| Compound | Symmetry | Functional | Result | experiment |
|---|---|---|---|---|
| Ta2VMo2 | R-3m | r2SCAN+SOC | density of states within about 0.2 eV of the Fermi level 0.849 states/eV per atom | - |
| MnCo3 | Pm-3m | LDA+SOC | density of states within about 0.2 eV of the Fermi level 2.279 states/eV per atom; largest spin moment on one atom 1.915 μB; largest orbital moment on one atom, in size 0.038 μB | Co0.75Mn0.25 (alloy, Fm-3m): ordered moment 0.6 μB (for Co, average moment) |